Relaxed structures from a DFT study of interstitial Mn in GeSe2 (I-42d)

They can include metastable forms and reference structures, such as a clean host or a free molecule. Learned potentials proposed many of the starting structures, and made any amorphous part.

A periodic cell (16 Ge and 32 Se atoms), relaxed in DD-RSH-CAM:
48
Lattice="-11.5864 0 0 0 -11.5864 0 -5.7932 -5.7932 9.6418" pbc="T T T"
Ge -5.83 -5.788 0.001
Se -10.187 -10.151 1.193
Se -4.415 -10.145 1.197
Se -1.441 -7.252 1.189
Se -7.256 -7.243 1.194
Se -10.184 -4.362 1.214
Se -4.412 -4.35 1.214
Se -1.438 -1.47 1.181
Se -7.244 -1.45 1.19
Ge -11.61 -8.7 2.394
Ge -5.832 -8.693 2.403
Ge -11.603 -2.901 2.406
Ge -5.823 -2.884 2.408
Se -10.157 -13.059 3.605
Se -4.362 -13.053 3.6
Se -13.06 -10.115 3.599
Se -7.265 -10.119 3.618
Se -10.165 -7.281 3.603
Se -4.37 -7.273 3.597
Se -13.054 -4.315 3.613
Se -7.254 -4.306 3.628
Ge -8.72 -14.48 4.823
Ge -2.918 -14.474 4.807
Ge -8.722 -8.698 4.815
Ge -2.925 -8.695 4.802
Se -13.083 -13.036 6.021
Se -7.299 -13.046 6.039
Se -10.134 -10.148 6.027
Se -4.342 -10.142 6.014
Se -7.307 -7.251 6.023
Se -13.092 -7.244 6.002
Se -10.137 -4.353 6.018
Se -4.343 -4.342 6
Ge -14.503 -11.583 7.22
Ge -8.71 -11.586 7.24
Ge -14.512 -5.793 7.205
Ge -8.722 -5.799 7.229
Se -13.06 -15.963 8.41
Se -7.266 -15.963 8.424
Se -15.949 -13 8.428
Se -10.157 -13 8.45
Se -13.052 -10.163 8.419
Se -7.257 -10.16 8.433
Se -15.954 -7.213 8.414
Se -10.159 -7.216 8.437
Ge -5.814 -11.587 9.638
Ge -11.619 -5.797 9.622
Ge -5.816 -5.797 9.625

A periodic cell (16 Ge, 1 Mn and 32 Se atoms, charge -3, net moment 4 μB), relaxed in HSE06:
49
Lattice="-11.5864 0 0 0 -11.5864 0 -5.7932 -5.7932 9.6418" pbc="T T T"
Ge -11.528 -5.808 0.015
Ge -6.044 -5.595 0.124
Se -1.473 -1.418 0.441
Se -4.06 -10.725 0.972
Se -10.108 -4.404 1.224
Se -1.347 -7.216 1.297
Se -4.441 -4.296 1.293
Se -10.124 -10.278 1.427
Se -7.589 -6.693 1.396
Se -7.246 -1.456 1.353
Ge -5.94 -8.609 1.821
Ge -11.554 -2.7 2.178
Ge -11.527 -8.703 2.473
Ge -5.834 -2.89 2.568
Se -7.218 -10.053 3.417
Se -4.469 -7.271 3.415
Se -12.97 -4.208 3.452
Se -9.981 -13.055 3.552
Se -13.089 -10.087 3.581
Se -4.345 -13.028 3.704
Se -10.117 -7.313 3.752
Se -7.163 -4.281 3.92
Ge -3.065 -8.619 4.639
Ge -14.342 -14.433 4.747
Ge -8.55 -8.764 4.814
Ge -8.749 -14.445 4.964
Se -13.098 -7.29 5.834
Se -4.372 -10.12 5.942
Se -13.012 -12.962 6.026
Se -10.072 -10.218 5.959
Se -4.138 -4.304 5.957
Se -7.292 -12.966 6.144
Se -7.264 -7.329 6.123
Se -10.094 -4.272 6.188
Ge -14.49 -11.497 7.185
Ge -14.33 -5.77 7.153
Ge -8.745 -11.587 7.333
Ge -8.581 -6.397 7.958
Se -6.622 -15.475 8.126
Se -10.604 -7.733 8.069
Se -12.952 -10.003 8.204
Se -15.971 -12.99 8.288
Se -15.825 -7.078 8.392
Se -12.867 -16.082 8.496
Mn -9.106 -15.433 8.458
Se -10.282 -12.928 8.594
Se -7.305 -10.185 8.575
Ge -5.723 -17.127 9.463
Ge -11.505 -6.165 9.55

A periodic cell (16 Ge, 1 Mn and 32 Se atoms, net moment 5 μB), relaxed in HSE06 with forces of up to 0.11 eV/Å left:
49
Lattice="-11.5864 0 0 0 -11.5864 0 -5.7932 -5.7932 9.6418" pbc="T T T"
Ge -11.419 -5.583 0.005
Ge -5.849 -11.543 0.052
Se -10.108 -10.124 1.106
Se -1.334 -7.125 1.067
Se -4.362 -4.626 1.115
Se -7.206 -1.602 1.05
Se -1.338 -1.422 1.302
Se -4.413 -10.231 1.357
Se -7.33 -7.289 1.393
Se -9.982 -4.399 1.471
Ge -11.533 -8.636 2.293
Ge -5.748 -2.985 2.295
Ge -5.869 -8.761 2.52
Ge -11.469 -2.885 2.479
Se -13.01 -10.056 3.449
Se -4.315 -13.135 3.465
Se -10.069 -7.343 3.647
Se -4.369 -7.312 3.628
Se -12.98 -4.333 3.589
Se -7.156 -4.33 3.583
Se -10.067 -13.01 3.693
Se -7.24 -10.214 3.775
Ge -8.566 -14.427 4.846
Ge -14.399 -8.681 4.756
Ge -2.896 -2.944 4.758
Ge -8.748 -8.809 4.943
Se -13.049 -13.057 5.888
Se -4.22 -10.19 5.872
Se -10.032 -4.371 5.904
Se -7.255 -7.29 6.019
Se -13.015 -7.237 6.001
Se -4.301 -4.345 6.026
Se -7.257 -13.087 6.217
Se -10.053 -10.164 6.362
Ge -14.431 -11.616 7.147
Ge -14.462 -5.808 7.225
Ge -8.609 -5.746 7.162
Ge -8.7 -11.958 7.808
Se -6.561 -9.774 8.242
Se -10.593 -13.474 8.255
Se -10.249 -7.089 8.261
Se -12.986 -15.929 8.376
Se -15.945 -7.268 8.355
Se -7.221 -15.97 8.469
Se -15.864 -12.935 8.451
Se -12.994 -10.287 8.46
Mn -8.976 -9.356 8.685
Ge -11.697 -11.921 9.571
Ge -17.33 -5.831 9.62

A periodic cell (16 Ge, 1 Mn and 32 Se atoms, charge -3, net moment 4 μB), relaxed in DD-RSH-CAM:
49
Lattice="-11.5864 0 0 0 -11.5864 0 -5.7932 -5.7932 9.6418" pbc="T T T"
Ge -11.512 -5.823 0.028
Ge -6.06 -5.583 0.132
Se -1.474 -1.425 0.429
Se -4.065 -10.739 0.985
Se -10.096 -4.414 1.233
Se -1.343 -7.224 1.301
Se -4.448 -4.295 1.29
Se -7.23 -1.446 1.338
Se -10.133 -10.286 1.441
Se -7.584 -6.702 1.408
Ge -5.949 -8.629 1.837
Ge -11.539 -2.708 2.182
Ge -11.533 -8.713 2.485
Ge -5.817 -2.865 2.56
Se -7.236 -10.071 3.422
Se -4.489 -7.281 3.429
Se -9.969 -13.026 3.521
Se -12.967 -4.203 3.45
Se -13.103 -10.081 3.596
Se -4.314 -13.01 3.681
Se -10.125 -7.327 3.767
Se -7.154 -4.245 3.909
Ge -14.336 -14.426 4.74
Ge -3.078 -8.618 4.654
Ge -8.561 -8.784 4.819
Ge -8.767 -14.432 4.936
Se -13.1 -7.288 5.831
Se -4.13 -4.299 5.94
Se -13.003 -12.965 6.03
Se -10.08 -10.218 5.978
Se -4.374 -10.129 5.952
Se -7.258 -7.371 6.123
Se -10.117 -4.254 6.135
Se -7.32 -12.981 6.163
Ge -14.335 -5.767 7.145
Ge -14.494 -11.511 7.185
Ge -8.744 -11.569 7.345
Ge -8.568 -6.442 7.953
Se -6.582 -15.476 8.125
Se -10.612 -7.739 8.067
Se -12.979 -10.006 8.216
Se -15.967 -13.001 8.291
Mn -9.109 -15.392 8.445
Se -15.814 -7.062 8.41
Se -12.864 -16.075 8.472
Se -10.294 -12.888 8.6
Se -7.271 -10.195 8.574
Ge -5.728 -17.126 9.471
Ge -11.499 -6.152 9.534

A periodic cell (16 Ge, 1 Mn and 32 Se atoms, net moment 5 μB), relaxed in DD-RSH-CAM:
49
Lattice="-11.5864 0 0 0 -11.5864 0 -5.7932 -5.7932 9.6418" pbc="T T T"
Ge -11.514 -5.843 0.068
Se -4.454 -10.259 1.006
Se -7.252 -7.267 1.095
Se -10.15 -4.207 1.067
Se -1.389 -1.184 1.167
Se -4.459 -4.362 1.285
Se -10.06 -10.083 1.401
Se -1.367 -7.16 1.357
Se -7.396 -1.372 1.472
Ge -5.829 -8.759 2.271
Ge -11.599 -2.825 2.325
Ge -11.506 -8.615 2.541
Ge -5.903 -2.887 2.467
Se -4.389 -7.321 3.445
Se -13.093 -4.247 3.436
Se -10.178 -13.047 3.61
Se -4.395 -13.034 3.585
Se -13.008 -10.071 3.634
Se -7.26 -10.033 3.638
Se -7.295 -4.358 3.672
Se -10.135 -7.161 3.794
Ge -2.897 -14.435 4.746
Ge -2.983 -8.695 4.745
Ge -8.793 -2.95 4.841
Ge -8.616 -8.558 4.952
Se -7.331 -13.026 5.921
Se -13.176 -7.188 5.871
Se -4.329 -4.323 5.872
Se -13.08 -13.038 6.018
Se -4.356 -10.152 5.988
Se -10.098 -10.096 6.019
Se -10.138 -4.307 6.16
Se -7.392 -7.215 6.429
Ge -14.539 -5.749 7.149
Ge -14.512 -11.586 7.22
Ge -8.758 -11.645 7.164
Ge -8.735 -5.399 7.825
Se -6.805 -15.492 8.241
Se -10.883 -7.568 8.208
Se -7.111 -10.314 8.268
Se -13.037 -10.114 8.339
Se -13.105 -15.995 8.431
Se -15.976 -13.048 8.389
Se -10.152 -12.999 8.469
Se -15.962 -7.076 8.474
Mn -8.474 -8.096 8.783
Ge -17.283 -17.035 9.574
Ge -11.64 -11.546 9.598
Ge -11.788 -5.981 9.624
